Relaxed structures from a DFT study of Ce on Ge's site in GeO2 (P3121)

They can include metastable forms and reference structures, such as a clean host or a free molecule. Learned potentials proposed many of the starting structures, and made any amorphous part.

A periodic cell (CeGe23O48, charge +1, net moment 1 μB), relaxed in DD-RSH-CAM with forces of up to 0.11 eV/Å left:
72
Lattice="-4.9875 -8.6387 0 -9.9751 0 0 0 0 -11.3487" pbc="T T T"
Ge -11.05 -2.153 -11.281
O -4.331 -4.457 -10.998
O -6.93 -0.385 -10.829
O -9.16 -4.849 -10.731
O -1.399 -0.593 -10.612
O -13.932 -6.968 -10.231
O -8.517 -7.419 -10.068
O -11.217 -3.259 -9.977
O -6.167 -2.79 -9.957
Ge -7.506 -8.634 -9.459
Ge -5.183 -4.129 -9.537
Ge -10.2 -4.521 -9.406
O -11.174 -5.854 -8.955
Ce -13.759 -8.436 -8.898
O -6.221 -5.363 -8.927
O -8.88 -1.814 -8.849
O -3.548 -1.172 -8.806
O -6.337 -8.02 -8.299
O -4.146 -3.799 -8.213
O -11.987 -8.191 -7.898
O -9.302 -4.261 -7.944
Ge -6.105 -6.434 -7.605
Ge -11.11 -6.782 -7.504
Ge -3.588 -2.328 -7.537
Ge -8.657 -2.761 -7.432
O -4.463 -6.765 -7.097
O -9.501 -7.056 -6.973
O -7.023 -2.793 -6.923
O -2.01 -2.612 -6.949
O -7.037 -6.046 -6.256
O -4.566 -1.724 -6.27
O -11.941 -5.978 -6.212
O -9.482 -1.889 -6.184
Ge -8.638 -6.326 -5.683
Ge -13.538 -6.226 -5.666
Ge -6.153 -1.978 -5.676
Ge -11.094 -2.027 -5.605
O -9.216 -4.797 -5.167
O -4.236 -4.747 -5.14
O -6.776 -0.477 -5.128
O -1.694 -0.484 -5.135
O -13.716 -7.385 -4.418
O -8.648 -7.362 -4.321
O -11.2 -3.083 -4.263
O -6.166 -2.963 -4.274
Ge -10.172 -4.373 -3.802
Ge -5.197 -4.277 -3.784
Ge -7.74 -0.008 -3.783
Ge -2.668 -0.016 -3.795
O -11.14 -5.692 -3.314
O -6.266 -5.542 -3.344
O -3.65 -1.304 -3.251
O -8.749 -1.282 -3.223
O -6.687 -8.164 -2.466
O -9.179 -3.927 -2.471
O -11.813 -8.165 -2.401
O -4.232 -3.842 -2.427
Ge -6.138 -6.611 -2.011
Ge -11.137 -6.665 -1.9
Ge -8.613 -2.405 -1.929
Ge -3.641 -2.325 -1.872
O -4.489 -6.68 -1.563
O -6.992 -2.556 -1.381
O -9.561 -6.951 -1.291
O -2.065 -2.583 -1.257
O -12.02 -5.861 -0.661
O -7.006 -6.034 -0.648
O -4.554 -1.589 -0.606
O -9.466 -1.905 -0.527
Ge -3.697 -5.952 -0.229
Ge -6.15 -1.885 -0.06
Ge -8.577 -6.315 -0.037

A periodic cell (CeGe23O48), relaxed in DD-RSH-CAM:
72
Lattice="-4.9875 -8.6387 0 -9.9751 0 0 0 0 -11.3487" pbc="T T T"
Ge -11.049 -2.101 -11.288
O -6.687 -0.396 -11.075
O -4.352 -4.507 -10.958
O -9.202 -4.834 -10.725
O -1.6 -0.566 -10.739
O -14.002 -7.05 -10.154
O -8.615 -7.414 -10.051
O -11.238 -3.219 -9.993
O -6.198 -2.816 -10.027
Ge -5.247 -4.158 -9.52
Ce -7.923 -0.009 -9.465
Ge -2.595 0.001 -9.461
Ge -10.232 -4.478 -9.397
O -11.188 -5.815 -8.893
O -6.253 -5.416 -8.924
O -3.623 -1.227 -8.87
O -9.026 -1.59 -8.756
O -6.59 -8.07 -8.182
O -4.215 -3.803 -8.193
O -9.333 -4.134 -7.96
O -11.68 -8.243 -7.856
Ge -6.066 -6.536 -7.63
Ge -3.627 -2.326 -7.559
Ge -11.029 -6.736 -7.426
Ge -8.741 -2.613 -7.425
O -4.432 -6.785 -7.127
O -7.075 -2.675 -6.998
O -2.049 -2.602 -6.95
O -9.398 -6.9 -6.946
O -4.583 -1.714 -6.274
O -6.921 -6.013 -6.229
O -11.93 -6.009 -6.148
O -9.505 -1.949 -6.039
Ge -13.568 -6.261 -5.706
Ge -6.179 -1.969 -5.705
Ge -8.516 -6.241 -5.635
Ge -1.175 -2.031 -5.588
O -4.227 -4.767 -5.159
O -9.17 -4.756 -5.077
O -6.799 -0.491 -5.109
O -1.706 -0.473 -5.124
O -13.756 -7.388 -4.419
O -8.619 -7.321 -4.301
O -11.269 -3.102 -4.251
O -6.182 -3.006 -4.339
Ge -12.761 -8.638 -3.785
Ge -7.658 -8.637 -3.787
Ge -5.196 -4.299 -3.821
Ge -10.186 -4.337 -3.749
O -6.275 -5.536 -3.316
O -3.625 -1.32 -3.275
O -11.17 -5.631 -3.232
O -8.766 -1.25 -3.15
O -11.787 -8.147 -2.462
O -4.178 -3.882 -2.493
O -6.698 -8.162 -2.447
O -9.216 -3.869 -2.411
Ge -6.161 -6.607 -1.979
Ge -11.168 -6.669 -1.865
Ge -8.577 -2.377 -1.863
Ge -3.519 -2.398 -1.94
O -4.518 -6.698 -1.521
O -6.939 -2.635 -1.423
O -9.571 -6.923 -1.296
O -1.926 -2.626 -1.341
O -12.064 -5.961 -0.572
O -7.037 -6.036 -0.618
O -4.403 -1.739 -0.628
O -9.413 -1.853 -0.439
Ge -6.034 -1.904 -0.151
Ge -3.753 -6.027 -0.139
Ge -8.615 -6.312 -0.012

A periodic cell (CeGe23O48, charge -1, net moment 1 μB), relaxed in DD-RSH-CAM with forces of up to 0.10 eV/Å left:
72
Lattice="-4.9875 -8.6387 0 -9.9751 0 0 0 0 -11.3487" pbc="T T T"
Ge -11.067 -2.167 -11.24
O -6.7 -0.265 -11.162
O -4.384 -4.396 -11.025
O -9.234 -4.853 -10.69
O -1.611 -0.618 -10.721
O -4.197 -6.886 -10.123
O -8.571 -7.405 -10.042
O -11.289 -3.301 -9.964
O -6.204 -2.72 -10.031
Ge -5.26 -4.079 -9.568
Ce -12.984 -8.58 -9.404
Ge -7.539 -8.62 -9.44
Ge -10.259 -4.536 -9.34
O -11.18 -5.905 -8.851
O -6.283 -5.304 -8.912
O -9.151 -1.691 -8.786
O -3.594 -1.165 -8.799
O -6.526 -8.008 -8.2
O -4.204 -3.764 -8.243
O -9.359 -4.204 -7.903
O -11.628 -8.342 -7.672
Ge -6.018 -6.46 -7.667
Ge -8.772 -2.638 -7.463
Ge -3.624 -2.318 -7.541
Ge -10.997 -6.823 -7.37
O -4.389 -6.725 -7.151
O -7.099 -2.684 -7.019
O -9.34 -6.901 -6.934
O -2.058 -2.631 -6.919
O -6.868 -5.996 -6.233
O -4.59 -1.749 -6.246
O -11.885 -6.006 -6.112
O -9.491 -2.003 -6.023
Ge -13.531 -6.254 -5.706
Ge -6.213 -1.964 -5.736
Ge -8.458 -6.242 -5.631
Ge -11.13 -2.078 -5.569
O -4.203 -4.769 -5.148
O -6.792 -0.511 -5.053
O -1.675 -0.516 -5.101
O -9.132 -4.783 -5.032
O -13.775 -7.407 -4.448
O -6.214 -3.028 -4.379
O -8.566 -7.335 -4.305
O -11.258 -3.151 -4.235
Ge -5.212 -4.293 -3.841
Ge -7.809 -0.012 -3.774
Ge -2.64 -0.02 -3.773
Ge -10.175 -4.383 -3.722
O -6.294 -5.536 -3.344
O -3.599 -1.331 -3.256
O -11.166 -5.666 -3.197
O -8.808 -1.257 -3.135
O -11.833 -8.145 -2.455
O -4.217 -3.864 -2.503
O -6.675 -8.158 -2.436
O -9.211 -3.89 -2.389
Ge -6.17 -6.584 -1.989
Ge -3.55 -2.4 -1.905
Ge -11.216 -6.69 -1.809
Ge -8.592 -2.385 -1.847
O -4.527 -6.626 -1.544
O -6.952 -2.602 -1.409
O -9.606 -6.935 -1.267
O -1.969 -2.672 -1.293
O -7.074 -6.01 -0.649
O -12.109 -5.93 -0.553
O -4.431 -1.681 -0.636
O -9.455 -1.897 -0.435
Ge -6.076 -1.779 -0.151
Ge -3.808 -5.968 -0.117
Ge -8.634 -6.311 -0.003

A periodic cell (CeGe23O48, charge -2), relaxed in DD-RSH-CAM with forces of up to 0.11 eV/Å left:
72
Lattice="-4.9875 -8.6387 0 -9.9751 0 0 0 0 -11.3487" pbc="T T T"
Ge -8.623 -6.294 -11.346
Ge -11.109 -2.093 -11.29
O -4.371 -4.466 -10.982
O -6.755 -0.352 -10.988
O -1.679 -0.551 -10.765
O -9.233 -4.807 -10.737
O -4.077 -6.997 -10.162
O -8.629 -7.368 -10.004
O -11.287 -3.197 -9.97
O -6.228 -2.803 -9.991
Ge -5.261 -4.151 -9.524
Ge -7.604 -8.619 -9.438
Ce -12.935 -8.529 -9.355
Ge -10.268 -4.465 -9.399
O -11.192 -5.833 -8.88
O -6.263 -5.418 -8.92
O -9.008 -1.547 -8.76
O -3.66 -1.193 -8.827
O -6.541 -8.091 -8.187
O -4.202 -3.811 -8.207
O -9.354 -4.111 -7.967
O -11.622 -8.238 -7.779
Ge -6.008 -6.547 -7.634
Ge -3.622 -2.335 -7.545
Ge -10.964 -6.72 -7.39
Ge -8.728 -2.594 -7.446
O -4.341 -6.801 -7.169
O -9.315 -6.882 -6.957
O -7.057 -2.668 -7.016
O -2.028 -2.617 -6.96
O -6.831 -6.037 -6.194
O -4.557 -1.745 -6.225
O -11.858 -5.982 -6.103
O -9.49 -1.921 -6.053
Ge -13.518 -6.258 -5.707
Ge -6.176 -1.975 -5.696
Ge -8.443 -6.242 -5.615
Ge -11.136 -2.04 -5.589
O -4.213 -4.768 -5.161
O -9.129 -4.754 -5.075
O -6.773 -0.492 -5.075
O -1.722 -0.491 -5.111
O -13.751 -7.387 -4.419
O -8.628 -7.332 -4.29
O -11.256 -3.12 -4.254
O -6.235 -3.045 -4.348
Ge -10.179 -4.369 -3.753
Ge -5.229 -4.333 -3.832
Ge -7.786 -0.012 -3.768
Ge -2.696 -0.028 -3.769
O -6.307 -5.587 -3.338
O -3.684 -1.335 -3.265
O -11.173 -5.668 -3.238
O -8.797 -1.275 -3.166
O -4.26 -3.893 -2.466
O -11.816 -8.172 -2.417
O -6.714 -8.203 -2.421
O -9.226 -3.9 -2.393
Ge -6.176 -6.634 -1.974
Ge -8.618 -2.384 -1.854
Ge -3.606 -2.4 -1.909
Ge -11.174 -6.684 -1.846
O -4.52 -6.699 -1.534
O -6.976 -2.597 -1.385
O -9.571 -6.947 -1.278
O -2.006 -2.657 -1.323
O -7.036 -6.028 -0.608
O -12.063 -5.94 -0.558
O -4.474 -1.679 -0.61
O -9.476 -1.843 -0.45
Ge -3.767 -5.995 -0.155
Ge -6.102 -1.853 -0.093

A periodic cell (CeGe23O48, charge -2, net moment 2 μB), relaxed in DD-RSH-CAM with forces of up to 0.18 eV/Å left:
72
Lattice="-4.9875 -8.6387 0 -9.9751 0 0 0 0 -11.3487" pbc="T T T"
Ge -8.628 -6.3 -11.345
Ge -11.083 -2.137 -11.258
O -6.694 -0.281 -11.124
O -4.373 -4.412 -11.019
O -9.239 -4.831 -10.711
O -1.65 -0.589 -10.746
O -4.198 -6.906 -10.156
O -8.593 -7.382 -10.017
O -11.293 -3.264 -9.966
O -6.218 -2.754 -10.024
Ge -5.262 -4.108 -9.561
Ge -7.566 -8.619 -9.437
Ce -12.968 -8.549 -9.374
Ge -10.261 -4.508 -9.357
O -11.184 -5.875 -8.853
O -6.284 -5.342 -8.913
O -9.134 -1.658 -8.766
O -3.618 -1.187 -8.82
O -6.543 -8.042 -8.183
O -4.21 -3.789 -8.228
O -9.352 -4.179 -7.921
O -11.584 -8.323 -7.675
Ge -6.013 -6.492 -7.655
Ge -8.762 -2.623 -7.45
Ge -3.625 -2.332 -7.547
Ge -10.973 -6.795 -7.374
O -4.367 -6.76 -7.164
O -7.086 -2.683 -7.015
O -9.311 -6.872 -6.944
O -2.042 -2.626 -6.944
O -6.838 -6.009 -6.205
O -4.57 -1.759 -6.234
O -11.867 -5.985 -6.112
O -9.49 -1.987 -6.013
Ge -13.517 -6.256 -5.716
Ge -6.198 -1.972 -5.724
Ge -8.443 -6.229 -5.616
Ge -11.137 -2.065 -5.575
O -4.213 -4.772 -5.167
O -6.779 -0.51 -5.053
O -1.701 -0.505 -5.108
O -9.125 -4.762 -5.036
O -13.759 -7.398 -4.442
O -6.224 -3.037 -4.367
O -8.596 -7.332 -4.296
O -11.272 -3.139 -4.238
Ge -5.22 -4.316 -3.845
Ge -7.798 -0.011 -3.771
Ge -2.67 -0.026 -3.771
Ge -10.181 -4.371 -3.728
O -6.313 -5.557 -3.349
O -3.639 -1.339 -3.262
O -11.17 -5.666 -3.212
O -8.805 -1.26 -3.143
O -4.225 -3.888 -2.5
O -11.819 -8.152 -2.445
O -6.697 -8.18 -2.427
O -9.225 -3.888 -2.379
Ge -6.176 -6.604 -1.989
Ge -3.567 -2.413 -1.91
Ge -11.198 -6.685 -1.818
Ge -8.599 -2.38 -1.842
O -4.522 -6.644 -1.567
O -6.959 -2.607 -1.399
O -9.584 -6.929 -1.277
O -1.972 -2.665 -1.313
O -7.053 -6.019 -0.626
O -12.094 -5.928 -0.557
O -4.436 -1.696 -0.625
O -9.461 -1.868 -0.433
Ge -3.8 -5.977 -0.143
Ge -6.082 -1.796 -0.131

A periodic cell (CeGe23O48, charge +1, net moment 1 μB), relaxed in DD-RSH-CAM with forces of up to 0.17 eV/Å left:
72
Lattice="-4.9875 -8.6387 0 -9.9751 0 0 0 0 -11.3487" pbc="T T T"
Ge -11.081 -2.169 -11.308
O -4.313 -4.388 -10.976
O -6.929 -0.443 -11.01
O -9.12 -4.828 -10.715
O -1.348 -0.592 -10.609
O -8.562 -7.469 -10.114
O -13.864 -6.828 -10.066
O -11.191 -3.251 -9.995
O -6.185 -2.807 -9.968
Ce -8.701 -0.209 -10.01
Ge -5.211 -4.141 -9.508
Ge -2.542 -0.006 -9.456
Ge -10.157 -4.489 -9.393
O -11.145 -5.827 -8.972
O -6.227 -5.406 -8.943
O -3.546 -1.255 -8.895
O -8.97 -1.625 -8.64
O -6.478 -8.055 -8.245
O -4.171 -3.814 -8.179
O -11.888 -8.257 -8.141
O -9.307 -4.165 -7.928
Ge -6.085 -6.499 -7.624
Ge -3.59 -2.333 -7.552
Ge -11.123 -6.75 -7.533
Ge -8.688 -2.673 -7.322
O -4.494 -6.768 -7.051
O -9.53 -7.024 -6.976
O -7.033 -2.77 -6.907
O -2.01 -2.586 -6.944
O -7.044 -6.03 -6.288
O -4.562 -1.694 -6.291
O -11.987 -6.109 -6.212
O -9.479 -1.97 -5.974
Ge -8.627 -6.295 -5.692
Ge -3.632 -6.256 -5.661
Ge -6.134 -1.979 -5.67
Ge -1.163 -2.012 -5.564
O -6.808 -0.481 -5.162
O -9.232 -4.779 -5.148
O -4.186 -4.732 -5.111
O -1.709 -0.457 -5.112
O -13.733 -7.367 -4.357
O -8.651 -7.322 -4.316
O -6.129 -2.956 -4.261
O -11.279 -3.084 -4.23
Ge -12.715 -8.628 -3.788
Ge -7.663 -8.61 -3.779
Ge -10.192 -4.334 -3.787
Ge -5.163 -4.277 -3.773
O -11.152 -5.653 -3.294
O -6.204 -5.551 -3.293
O -3.656 -1.277 -3.26
O -8.718 -1.241 -3.14
O -11.743 -8.149 -2.451
O -6.686 -8.152 -2.437
O -9.22 -3.87 -2.436
O -4.192 -3.852 -2.415
Ge -6.097 -6.617 -1.956
Ge -11.125 -6.648 -1.902
Ge -8.535 -2.402 -1.897
Ge -3.617 -2.321 -1.904
O -4.48 -6.758 -1.389
O -6.937 -2.654 -1.359
O -9.534 -6.895 -1.317
O -2.012 -2.566 -1.325
O -6.978 -6.044 -0.6
O -12 -5.853 -0.643
O -4.48 -1.607 -0.603
O -9.429 -1.851 -0.462
Ge -3.659 -5.886 -0.138
Ge -6.086 -1.875 -0.066
Ge -8.567 -6.308 -0.031

A periodic cell (CeGe23O48, charge -1, atomic moments summing to 0.9 μB), relaxed in r2SCAN:
72
Lattice="-4.9875 -8.6387 0 -9.9751 0 0 0 0 -11.3487" pbc="T T T"
Ge -10.992 -2.134 -11.252
O -6.587 -0.204 -11.186
O -4.396 -4.368 -11.045
O -1.517 -0.511 -10.773
O -9.203 -4.74 -10.742
O -4.176 -6.91 -10.061
O -8.678 -7.391 -10.016
O -11.392 -3.285 -9.97
O -6.256 -2.687 -9.994
Ge -5.326 -4.125 -9.55
Ce -8.104 -0.128 -9.582
Ge -2.612 -0.021 -9.479
Ge -10.295 -4.538 -9.357
O -11.269 -5.953 -8.97
O -6.423 -5.394 -8.982
O -3.672 -1.323 -8.982
O -9.252 -1.826 -8.817
O -6.619 -8.143 -8.113
O -4.26 -3.911 -8.149
O -11.725 -8.473 -7.861
O -9.38 -4.335 -7.842
Ge -6.095 -6.524 -7.656
Ge -3.619 -2.379 -7.577
Ge -11.069 -6.928 -7.48
Ge -8.778 -2.716 -7.419
O -4.418 -6.817 -7.178
O -7.042 -2.788 -7.054
O -9.371 -7.059 -6.998
O -1.977 -2.65 -7.002
O -6.912 -5.951 -6.194
O -4.527 -1.67 -6.244
O -11.873 -6.045 -6.148
O -9.429 -1.915 -5.971
Ge -6.2 -1.931 -5.758
Ge -13.567 -6.23 -5.726
Ge -8.576 -6.218 -5.677
Ge -1.163 -1.978 -5.585
O -4.22 -4.654 -5.246
O -6.828 -0.392 -5.192
O -1.728 -0.356 -5.203
O -9.218 -4.669 -5.13
O -13.861 -7.326 -4.364
O -6.254 -2.925 -4.292
O -8.725 -7.242 -4.237
O -11.34 -3.024 -4.176
Ge -12.806 -8.622 -3.797
Ge -7.71 -8.599 -3.797
Ge -5.21 -4.258 -3.836
Ge -10.224 -4.316 -3.717
O -6.316 -5.549 -3.359
O -11.276 -5.637 -3.256
O -3.688 -1.355 -3.348
O -8.841 -1.278 -3.169
O -11.748 -8.222 -2.453
O -4.127 -3.949 -2.469
O -6.708 -8.223 -2.394
O -9.168 -3.95 -2.344
Ge -6.111 -6.622 -1.976
Ge -3.437 -2.413 -1.952
Ge -11.167 -6.688 -1.833
Ge -8.495 -2.4 -1.844
O -4.413 -6.744 -1.559
O -6.793 -2.639 -1.47
O -9.478 -6.912 -1.385
O -1.772 -2.657 -1.42
O -4.229 -1.659 -0.573
O -6.934 -5.984 -0.549
O -12 -5.88 -0.501
O -9.289 -1.837 -0.344
Ge -5.939 -1.768 -0.158
Ge -3.751 -5.972 -0.096
Ge -8.587 -6.264 -0.012
